First-principles data

BSe (R-3m, no. 166), biaxially strained by +2% in the (0001) plane
functional: DFT-LDA
volume: 16.1 Å³/atom

NiPtCu8 (P4/m)
functional: BEEF-vdW
volume: 12.6 Å³/atom

Ti2MoSn (P4/mmm, no. 123)
functional: MS-B86bl
volume: 17.2 Å³/atom

V6Mo (R-3)
functional: DFT (r2SCAN)
volume: 13.6 Å³/atom

RuCo2Ag (P3m1), at 9 GPa
functional: DFT (r2SCAN)
volume: 12.7 Å³/atom

Y3PtAl3Si2 (P-62m, no. 189)
functional: SevenNet-0 (machine-learned potential)
volume: 19.6 Å³/atom

LaAgSb (I41md)
functional: MACE-MPA-0 (machine-learned potential)
volume: 27.6 Å³/atom

Au3Ag (Pmm2, no. 25), P = 4.5 GPa
functional: EAM (force field)
volume: 16.4 Å³/atom

CuAu-ordered GaAlAs2 (P-4m2)
functional: DFT-LDA
volume: 22.5 Å³/atom

Ba2MgF6 (P-3m1, no. 164)
functional: hybrid DFT (HSE06)
volume: 14.4 Å³/atom

MgCdSSe (P3m1, no. 156), biaxially strained by -1.5% in the (0001) plane
functional: DFT (r2SCAN)
volume: 25.3 Å³/atom

Nb2Pd (Fmmm, no. 69), biaxially strained by +1% in the (100) plane
functional: DFT (r2SCAN)
volume: 16.9 Å³/atom

Sb2O2Se (P21/m)
functional: MACE-MPA-0+D3(BJ) (machine-learned potential)
volume: 21.2 Å³/atom

Na2BrF (P4/mmm)
functional: DFT (r2SCAN)
volume: 20.5 Å³/atom

Y4CuZn (P4/mmm)
functional: r²SCAN+D3(BJ)+SOC
volume: 25.4 Å³/atom

MgHgZn2Te4 (P3m1, no. 156), biaxially strained by -1% in the (0001) plane
functional: hybrid DFT (HSE06)
volume: 31.3 Å³/atom

MgCd2S2Se (Imm2, no. 44), P = 3 GPa
functional: PBEsol+D3(BJ)
volume: 23.4 Å³/atom

Zr2TiCu (P4/mmm, no. 123)
functional: r²SCAN+rVV10
volume: 18.5 Å³/atom

InSbS3 (C2/m, no. 12), biaxially strained by -0.5% in the (100) plane
functional: HSE06+D3(BJ)
volume: 23.0 Å³/atom

Co2AlSi2 (P-3m1, no. 164)
functional: r²SCAN-L
volume: 12.1 Å³/atom

Cd5OSe4 (I-4m2)
functional: PET-OMAD-S (machine-learned potential)
volume: 25.1 Å³/atom

TlMgRhI6 (P312, no. 149)
functional: r²SCAN+D3(BJ)-ATM+SOC
volume: 37.4 Å³/atom

Cr2CP2 (R-3m)
functional: rVV10
volume: 11.3 Å³/atom

GaInAsSb (Pmm2, no. 25)
functional: DFT (r2SCAN)
volume: 28.7 Å³/atom

TeOF2 (Pca21, no. 29)
functional: SevenNet-0+D3(BJ) (machine-learned potential)
volume: 16.2 Å³/atom
experimental value: TeOF2 (P21): volume 15.07 Å³/atom (diffraction)

NaMgLa2 (Pmm2, no. 25)
functional: r²SCAN+SOC
volume: 32.8 Å³/atom

YGaN2 (P-4m2, no. 115), -0.5% [100] uniaxial strain
functional: DFT-LDA
volume: 14.0 Å³/atom

Li2SrPbSb2 (P-3m1, no. 164)
functional: DFT (PBEsol)
volume: 25.8 Å³/atom

Hf3Mn2Pd (P4/mmm)
functional: r²SCAN-L
volume: 16.5 Å³/atom

TaCoIr2 (I-4m2, no. 119)
functional: HSE12s
volume: 13.9 Å³/atom

HfTiMoPt (P4mm, no. 99)
functional: PET-OMat-S (machine-learned potential)
volume: 17.0 Å³/atom

HfZrTiS6 (P3m1, no. 156), +0.75% [11-20] uniaxial strain
functional: r²SCAN+D3(BJ)
remark: doubtful
volume: 21.5 Å³/atom